Simulation summary

We ran PET-OMAD-S (machine-learned potential) on ZrTi2VSi4 (Pmmm) and found that its G$_{H}$ is 50.51 GPa, its isotropic Young's modulus in the Voigt–Reuss–Hill (VRH) scheme is 134.8 GPa, its ν$_{VRH}$ is 0.334, its v$_{L}$ (polycrystal) is 6.380 km/s, its polycrystalline transverse sound velocity is 3.183 km/s and its elastic-constant Debye temperature T$_{D}$ is 435.2 K.
We ran DFT (PBE) on Sr$_{2}$ZrNbO$_{6}$ (I4/m) (+2.4% biaxial strain in the (100) plane) and found that its near-Fermi-level density of states (DOS, window half-width ≈ 0.2 eV) is 0.259 states/eV per atom, its strain energy is 13.54 meV atom⁻¹ and its mean in-plane stress (negative in compression) is 6.411 GPa.
When SnCSi$_{2}$O$_{8}$ (P3m1) (at 1.5 GPa) is calculated with DFT (r2SCAN), the theoretical energy gap is 3.5 eV.
When NbTi$_{3}$Si$_{4}$ (Pmmm) is calculated with DFT (PBEsol) (remark: doubtful: it includes the strain energy of another functional's geometry), the enthalpy of formation is -0.6 eV per atom.
We ran vdW-DF-cx on PdS2 (Pbca) and found that its near-Fermi-level density of states (DOS, window half-width ≈ 0.4 eV) is 0.210 states/eV per atom.
We ran DFT (PBEsol) on Heusler TiCo2Sn (Fm-3m) (at 4.5 GPa) (remark: doubtful: the average over energy may be far from the value at the Fermi level itself, and can even change the other way) and found that its spin polarization P close to the Fermi level is 46.76 %.
We ran DFT (PBEsol) on Cd3F2Br4 (I4/mmm) (+1.6% biaxial strain in the (001) plane) (remark: without LO-TO splitting) and found that its maximum zone-center phonon frequency (no LO-TO splitting) is 484 cm-1.
We ran mBJ on SnGe$_{2}$N$_{4}$ (R3m) and found that its theoretical smallest direct gap is 1.819 eV.
We ran PBE+D3 on Sn9Si7 (Cmm2) (+1.6% biaxial strain in the (001) plane) (remark: doubtful: the gap is so narrow that the bands may be crossed or inverted) and found that its theoretical smallest direct gap is 0.170 eV.
We ran DFT (PBE) on YInGa$_{2}$O$_{6}$ (Cm) (+2.4% uniaxial strain along [100], other dimensions held) and found that its strain energy is 3.169 meV atom⁻¹ and its uniaxial stress (tension positive) is 3.604 GPa.
We ran r²SCAN+rVV10 on monoclinic AlNbO$_{4}$ (-4.5% biaxial strain in the (001) plane, other dimensions held) and found that its strain energy is 78.48 meV atom⁻¹ and its mean in-plane stress (negative in compression) is -26.28 GPa.
When ordered InP$_{0.5}$As$_{0.5}$ (P-4m2) is calculated with MACE-MPA-0 (machine-learned potential), the volume is 28 A^3/atom.
We ran DFT (PBEsol) on Sn3SiO8 (P2/m) and found that its hole effective mass m$_{h}$* harmonically averaged over directions is 1.549 mₑ.
When ordered Hf$_{0.5}$Zr$_{0.5}$GeO$_{4}$ (I-4m2) (-3% biaxial strain in the (001) plane) is calculated with r²SCAN+rVV10, the theoretical energy gap is 5.0 eV.
When Mg$_{3}$Zn$_{4}$S$_{3}$Se$_{4}$ (Imm2) (-4.5% biaxial strain in the (001) plane, other dimensions held) is calculated with vdW-DF-cx, the electron band mass is 0.17 mₑ.
When HfSn3O8 (Cmmm) is calculated with DFT (PBEsol), the volume is 11 A^3/atom.
We ran GW (G0W0@PBEsol) on Li$_{2}$ZrTeO$_{6}$ (R3) (+1.6% biaxial strain in the (0001) plane) and found that its theoretical energy gap is 4.8 eV. Experiment gives unstrained Li2ZrTeO6 (R3) a band gap of 4.06 eV.
We ran DFT (PBEsol) on ScAg (P4/nmm) and found that its lowest zone-center optical phonon frequency (negative if imaginary) is 110.6 cm-1.
When CuAsCl$_{4}$ (C2/m) (on the lattice of CuSbCl4) is calculated with PBEsol0, the theoretical energy gap is 2.2 eV.
We ran revPBE+D3(BJ) on InGaSTe (Pmn21) (+3% uniaxial strain along [100]) and found that its electron band mass is 0.24 mₑ.
We ran DFT (PBEsol) on Sn$_{5}$Ge$_{3}$Si$_{4}$ (P3m1) (-4.5% uniaxial strain along [1-100]) and found that its mean lateral strain ε$_{lat}$ is 1.204 %.
When ordered CdS$_{0.25}$Se$_{0.25}$Te$_{0.5}$ (Pm) (at 0.5 GPa) is calculated with hybrid DFT (HSE06), the theoretical smallest direct gap is 0.706 eV.
We ran HSE06@PBE on CsYHgSe$_{3}$ (Cmcm) (+2% biaxial strain in the (001) plane) and found that its theoretical smallest direct gap is 2.275 eV. Experimentally, unstrained CsYHgSe3 (Cmcm) has a band gap of 2.54 eV (single crystal, (001) face, single-crystal optical absorption).
When ordered Zr$_{0.5}$Ti$_{0.5}$O$_{2}$ (Cmmm) (-1.6% biaxial strain in the (100) plane) is calculated with PET-MAD-S 1.6 (machine-learned potential), the strain energy is 10.20 meV atom⁻¹ and the mean in-plane stress (negative in compression) is -9.047 GPa.
We ran DFT (PBE) on a sheet of Hf3S5Te (+6% biaxial strain in its plane) and found that its strain energy is 66.32 meV atom⁻¹ and its mean in-plane stress (σ$_{xx}$ + σ$_{yy}$)/2 (negative in compression) is 4.071 N/m.
We ran DFT (LDA) on ordered MgHf$_{0.5}$Zr$_{0.5}$O$_{3}$ (P4/mmm) (remark: doubtful) and found that its hole effective mass m$_{h}$* harmonically averaged over directions is 1.612 mₑ.
When La$_{3}$Al (Pm-3m) is calculated with PBE+D3(BJ), the incompressibility is 43 GPa.
When MgFeO$_{3}$ (R-3) (-2% biaxial strain in the (0001) plane) is calculated with DFT (PBE), the lattice strain perpendicular to the (0001) planes is 1.603 %.
We ran PBE+D3(BJ) on NbSeS (P-6m2) and found that its enthalpy of formation is -1.0 eV per atom.
When IrCu (R-3m) is calculated with PET-OMAD-S (machine-learned potential), the incompressibility is 259 GPa.
When ordered Ge$_{0.2}$Si$_{0.8}$C (Cm) (at 4 GPa) is calculated with GFN1-xTB (tight binding), the theoretical energy gap is 2.0 eV.
We ran DFT (PBEsol) on KTiPBr (R3m) and found that its net spin moment is 0.2 μB/atom.